{"compound": "SbSCl", "space_group": "Pnma", "method": "HSE06 hybrid DFT", "computed least direct gap [eV]": 2.52, "computed band gap with spin-orbit coupling [eV]": 2.21}
{"compound": "zinc tin tantalum oxide (ZnSnTa₂O₈)", "space_group": "P2, monoclinic", "method": "HSE06 hybrid DFT", "computed least direct gap [eV]": 5.10}
{"compound": "Li₂GeF₆", "space_group": "P321, trigonal", "method": "HSE06 hybrid DFT", "computed least direct gap [eV]": 9.09}
{"compound": "BaCuTeF", "space_group": "P4/nmm", "measured": "band gap = 2.3 eV (P4/nmm, 298 K, bulk)", "method": "HSE06 hybrid DFT", "computed least direct gap [eV]": 1.90}
{"compound": "famatinite (Cu₃SbS₄)", "measured": "band gap = 0.74 eV (famatinite, 298 K)", "method": "HSE06 hybrid DFT", "computed least direct gap [eV]": 0.42}
{"compound": "CuIn5S8", "space_group": "F-43m", "measured": "CuIn5S8 (alloy, Fd-3m): smallest direct gap = 1.62 eV (300 K, photoresponse edge of a surface barrier)", "method": "HSE06 hybrid DFT", "computed least direct gap [eV]": 1.16}
{"compound": "titanium tantalum nitride (TiTaN₃)", "space_group": "R3c, rhombohedral", "method": "HSE06 hybrid DFT", "computed least direct gap [eV]": 2.25}
{"compound": "CsBi2Br7", "space_group": "P-1", "method": "HSE06 hybrid DFT", "computed least direct gap [eV]": 3.73}